DFT results

[PBE] CuSi2Zr (P4/nmm), arsenic atom occupying a silicon lattice site (4-fold site), -1% biaxial strain in the (001) plane (indexed on the ordered cell), 1 in 16: lattice parameter along the a axis = 3.673 angstrom, c-axis length = 9.231 angstrom, mean dopant-site bond length (CN = 4) = 2.491 angstrom, change in average atomic volume = 0.561 %
[PBE] BiSbYb (Amm2): lattice parameter along the a axis = 4.552 angstrom, lattice parameter b = 4.562 angstrom, c-axis length = 16.67 angstrom, theoretical density = 9.669 g cm⁻³, average nearest-neighbor distance ⟨dNN⟩ = 3.220 angstrom, minimum nearest-neighbour distance = 3.162 angstrom
[PBE] CLi (Immm), boron atom occupying a carbon lattice site, -1.5% (100) epitaxial strain, dopant fraction 1/16: lattice parameter along the a axis = 3.660 angstrom, lattice parameter b = 4.757 angstrom, c-axis length = 5.286 angstrom, average nearest-neighbor distance at the doped site = 1.370 angstrom, change in average atomic volume = 0.448 %
[PBEsol] anosovite-type tantalum(V) nitride: lattice parameter along the a axis = 3.881 angstrom, lattice parameter b = 10.21 angstrom, c-axis length = 10.23 angstrom, theoretical density = 10.03 g cm⁻³, average nearest-neighbor distance ⟨dNN⟩ = 1.995 angstrom, minimum nearest-neighbour distance = 1.950 angstrom; vs measured: a = 3.893, b = 10.264, c = 10.264 Å (diffraction, on the paper's own axes), density 9.85 g/cm³
[r2SCAN] ordered In0.25Ga0.75Sb (P-4m2): lattice parameter along the a axis = 4.411 angstrom, c-axis length = 12.49 angstrom
[PBEsol] Ni2Au2In3Sn3 (P3m1): lattice parameter along the a axis = 4.266 angstrom, c-axis length = 13.00 angstrom
[PBE] NiO (nickel oxide), two-dimensional crystal: lattice parameter along the a axis = 3.832 angstrom, average nearest-neighbor distance ⟨dNN⟩ = 1.916 angstrom, geometric thickness (center to center of the outermost atoms) = 0.032 angstrom, average distance from Ni to its 4 nearest neighbors = 1.916 angstrom
[r2SCAN] zinc blende Si0.5Ge0.5, arsenic atom occupying a germanium lattice site, 1 of 16 replaced: lattice parameter along the a axis = 5.553 angstrom, mean dopant-site bond length (CN = 4) = 2.440 angstrom, change in average atomic volume = -0.279 %
[r2SCAN] NbO8Ti2W (Immm): lattice parameter along the a axis = 5.839 angstrom, lattice parameter b = 6.628 angstrom, c-axis length = 6.820 angstrom, theoretical density = 6.297 g cm⁻³, average nearest-neighbor distance ⟨dNN⟩ = 1.975 angstrom, minimum nearest-neighbour distance = 1.961 angstrom
[PBEsol] TiAl3 (titanium trialuminide) (C2/m), hafnium atom occupying a titanium lattice site, 1 of 6 replaced: lattice parameter along the a axis = 9.586 angstrom, lattice parameter b = 2.865 angstrom, c-axis length = 9.647 angstrom, mean dopant-site bond length (CN = 12) = 2.877 angstrom, change in average atomic volume = 1.447 %
[PBEsol] Ba2NbTiO6 (P4/mmm), P substituting for O (next to 2 Ti), 1 in 24: lattice parameter along the a axis = 5.720 angstrom, c-axis length = 4.149 angstrom, mean dopant-site bond length (CN = 2) = 2.249 angstrom, change in average atomic volume = 3.259 %
[PBE] ordered Sc0.5In0.25Al0.25N (Cm): lattice parameter along the a axis = 10.49 angstrom, lattice parameter b = 3.160 angstrom, c-axis length = 5.454 angstrom
[PBEsol] ordered Hf0.25Zr0.75O2 (Pmm2): lattice parameter along the a axis = 3.579 angstrom, lattice parameter b = 7.155 angstrom, c-axis length = 5.164 angstrom
[PBEsol] 24R-silicon carbide, boron atom occupying a carbon lattice site (site 5 of 8), 12.5% B doping: lattice parameter along the a axis = 3.085 angstrom, c-axis length = 61.69 angstrom, mean dopant-site bond length (CN = 4) = 2.010 angstrom, change in average atomic volume = 2.509 %
[PBE] C4TaTi6V (Cm), tungsten atom occupying a titanium lattice site (site 4 of 4), 1 of 12 replaced: lattice parameter along the a axis = 10.48 angstrom, lattice parameter b = 6.021 angstrom, c-axis length = 6.028 angstrom, mean dopant-site bond length (CN = 3) = 2.100 angstrom, change in average atomic volume = -0.920 %
[PBE+D3(BJ)] ordered W0.5Mo0.5SeS (P3m1), bismuth atom occupying a selenium lattice site (next to 3 W), 1 of 8 replaced: lattice parameter along the a axis = 3.219 angstrom, c-axis length = 12.64 angstrom, mean dopant-site bond length (CN = 3) = 2.874 angstrom, change in average atomic volume = 1.980 %
[PBEsol] MoNbW2 (Pmmm), tantalum atom occupying a niobium lattice site, 25% Ta doping: lattice parameter along the a axis = 3.174 angstrom, lattice parameter b = 4.471 angstrom, c-axis length = 4.502 angstrom, mean dopant-site bond length (CN = 8) = 2.750 angstrom, change in average atomic volume = -0.029 %
[PBE] LiCrAsBr (P3m1): lattice parameter along the a axis = 3.688 angstrom, c-axis length = 6.632 angstrom
[PBEsol] Cd3Se2Te (P3m1): lattice parameter along the a axis = 4.404 angstrom, c-axis length = 10.79 angstrom, theoretical density = 5.707 g cm⁻³, average nearest-neighbor distance ⟨dNN⟩ = 2.663 angstrom, minimum nearest-neighbour distance = 2.627 angstrom
[PBEsol] MgZnO2 (Pmc21), Cu substituting for Zn, 1 in 8: lattice parameter along the a axis = 3.273 angstrom, lattice parameter b = 5.630 angstrom, c-axis length = 5.129 angstrom, mean dopant-site bond length (CN = 4) = 1.980 angstrom, change in average atomic volume = -0.121 %
[PBEsol] HfO8Ti2W (Cmm2): lattice parameter along the a axis = 6.595 angstrom, lattice parameter b = 6.705 angstrom, c-axis length = 6.043 angstrom
[PBE] MoNTi (I-4m2): lattice parameter along the a axis = 4.246 angstrom, c-axis length = 8.028 angstrom, theoretical density = 7.241 g cm⁻³, average nearest-neighbor distance ⟨dNN⟩ = 2.083 angstrom, minimum nearest-neighbour distance = 2.079 angstrom
[PBE+D3(BJ)] HfSe6TiZr (R3): lattice parameter along the a axis = 6.324 angstrom, c-axis length = 17.95 angstrom, theoretical density = 6.342 g cm⁻³, average nearest-neighbor distance ⟨dNN⟩ = 2.597 angstrom, average interlayer spacing = 5.984 angstrom
[PBE+D3(BJ)] ordered In0.5Ga0.5Se0.75Te0.25 (P3m1), lead atom occupying an indium lattice site (site 1 of 2), 1 of 8 replaced: lattice parameter along the a axis = 3.999 angstrom, c-axis length = 16.60 angstrom, mean dopant-site bond length (CN = 4) = 2.797 angstrom, change in average atomic volume = 1.080 %